optB88-vdW gives trigonal LaCuS<sub>2</sub> (lanthanum copper sulfide) [P3m1] (remark: without LO-TO splitting) a highest Γ-point phonon frequency of 316 cm-1.

PBEsol gives tetragonal Nb-Ni compound NbNi<sub>2</sub> [I4/mmm] (remark: without LO-TO splitting) a highest Γ-point phonon frequency of 244 cm-1.

In experiments on BaSi2 (orthorhombic, Pnma), the highest zone-centre phonon is 486 cm⁻¹ (film, Raman microscopy). LDA predicts that cubic BaSi<sub>2</sub> (barium silicide) [P4<sub>3</sub>32] (-2% biaxial strain in the (111) plane) (remark: without LO-TO splitting) has a highest Γ-point phonon frequency of 406 cm-1.

r2SCAN gives tetragonal AgCu<sub>2</sub>I<sub>4</sub> (silver copper iodide) [P-42m] (+1.2% biaxial strain in the (001) plane) (remark: without LO-TO splitting) a highest Γ-point phonon frequency of 152 cm-1.

PET-OMAD-S (machine-learned potential) predicts that hexagonal Ba-Mg-Ag compound BaMgAg [P-6m2] (remark: without LO-TO splitting) has a highest Γ-point phonon frequency of 204 cm-1.

r²SCAN+D3(BJ)-ATM gives orthorhombic Si<sub>2</sub>CN<sub>4</sub> [Aea2] (+2.25% shear strain between [001] and [100]) (remark: without LO-TO splitting) a highest Γ-point phonon frequency of 2339 cm-1.

PBEsol predicts that trigonal Sn<sub>3</sub>Pb<sub>2</sub>Si<sub>3</sub> (tin lead silicide) [P3m1] (remark: without LO-TO splitting) has a highest Γ-point phonon frequency of 316 cm-1.

PBEsol gives MgHfN2 [R-3m] (at 5 GPa) (remark: without LO-TO splitting) a highest Γ-point phonon frequency of 663 cm-1.

HSE06 predicts that tetragonal CuAgCoBr<sub>4</sub> (copper silver cobalt bromide) [I-4] (+1.5% uniaxial strain along [110]) (remark: without LO-TO splitting) has a highest Γ-point phonon frequency of 232 cm-1.

MACE-MPA-0 (machine-learned potential) gives tetragonal Fe-Cu-Ga compound FeCu<sub>2</sub>Ga<sub>4</sub> [I4/mmm] (remark: without LO-TO splitting) a highest Γ-point phonon frequency of 243 cm-1.

GAM gives In6PSb5 [C222] (remark: without LO-TO splitting) a highest Γ-point phonon frequency of 248 cm-1.

r2SCAN predicts that orthorhombic Mg-Rh-In compound Mg<sub>2</sub>Rh<sub>3</sub>In [Cmmm] (remark: without LO-TO splitting) has a highest Γ-point phonon frequency of 309 cm-1.

r2SCAN gives rhombohedral YSc<sub>2</sub>In<sub>2</sub>N<sub>5</sub> (yttrium scandium indium nitride) [R-3m] (remark: without LO-TO splitting) a highest Γ-point phonon frequency of 619 cm-1.

In the lab, NbAs2 (C2/m) shows a highest zone-centre phonon of 300 cm⁻¹ (monoclinic, single crystal, 10 K, polarized Raman scattering). N12 predicts that monoclinic NbAs<sub>2</sub> (niobium diarsenide) [C2/m] (remark: without LO-TO splitting) has a highest Γ-point phonon frequency of 307 cm-1.

PBEsol predicts that PNO [I212121] (+1.6% uniaxial strain along [100], other dimensions held) (remark: without LO-TO splitting) has a highest Γ-point phonon frequency of 1259 cm-1.

PBEsol gives orthorhombic SrCa<sub>2</sub>SSe<sub>2</sub> [Immm] (remark: without LO-TO splitting) a highest Γ-point phonon frequency of 223 cm-1.

r2SCAN gives cubic Mg-Sr compound Mg<sub>2</sub>Sr [Fd-3m] (remark: without LO-TO splitting) a highest Γ-point phonon frequency of 243 cm-1.

PBEsol predicts that InAl2P3 [Imm2] (at 2 GPa) (remark: without LO-TO splitting) has a highest Γ-point phonon frequency of 453 cm-1.

HISS gives Co2HfSi2 [I4/mmm] (-2% biaxial strain in the (110) plane) (remark: without LO-TO splitting) a highest Γ-point phonon frequency of 581 cm-1.

HSEsol predicts that tetragonal Zn<sub>2</sub>GeTe<sub>4</sub> [I-4] (remark: without LO-TO splitting) has a highest Γ-point phonon frequency of 250 cm-1.

r²SCAN+D3(BJ) predicts that tetragonal TaNb<sub>3</sub>Se<sub>2</sub> (tantalum niobium selenide) [P4mm] (+1.5% biaxial strain in the (001) plane) (remark: without LO-TO splitting) has a highest Γ-point phonon frequency of 258 cm-1.

r2SCAN predicts that orthorhombic W<sub>3</sub>VCN [Imm2] (+3% biaxial strain in the (010) plane, other dimensions held) (remark: without LO-TO splitting) has a highest Γ-point phonon frequency of 668 cm-1.

r2SCAN predicts that trigonal Rb<sub>2</sub>PdF<sub>6</sub> (rubidium palladium fluoride) [P-3m1] (remark: without LO-TO splitting) has a highest Γ-point phonon frequency of 582 cm-1.

PET-OMAD-S (machine-learned potential) predicts that cubic Ba-Cu-In compound Ba<sub>2</sub>CuIn [Fm-3m] (remark: without LO-TO splitting) has a highest Γ-point phonon frequency of 96 cm-1.

EAM (force field) gives triclinic Ta-Ti-W compound TaTiW<sub>8</sub> [P-1] (remark: without LO-TO splitting) a highest Γ-point phonon frequency of 290 cm-1.

r2SCAN predicts that tetragonal Al<sub>2</sub>SbAs [P4/mmm] (+2.4% uniaxial strain along [110], other dimensions held) (remark: without LO-TO splitting) has a highest Γ-point phonon frequency of 276 cm-1.

HSE06 predicts that orthorhombic Ag<sub>2</sub>CdSiS<sub>4</sub> [Pmn2<sub>1</sub>] (+3.6% shear strain between [010] and [100]) (remark: without LO-TO splitting) has a highest Γ-point phonon frequency of 528 cm-1.

PBEsol predicts that rhombohedral ZnSiN<sub>2</sub> (zinc silicon nitride) [R3m] (remark: without LO-TO splitting) has a highest Γ-point phonon frequency of 1005 cm-1.

PET-OMAD-S (machine-learned potential) gives monoclinic Na<sub>2</sub>MgHfTe<sub>4</sub> (sodium magnesium hafnium telluride) [P2/m] (remark: without LO-TO splitting) a highest Γ-point phonon frequency of 220 cm-1.

PBEsol gives rhombohedral In<sub>3</sub>GaAlN<sub>5</sub> (indium gallium aluminum nitride) [R3m] (-1.5% biaxial strain in the (10-10) plane) (remark: without LO-TO splitting) a highest Γ-point phonon frequency of 779 cm-1.

LDA predicts that cubic Ti-Ru-Rh-Mg compound TiRuRhMg [F-43m] (remark: without LO-TO splitting) has a highest Γ-point phonon frequency of 347 cm-1.

PET-OMat-S (machine-learned potential) predicts that Y3In [P4/mmm] (remark: without LO-TO splitting) has a highest Γ-point phonon frequency of 142 cm-1.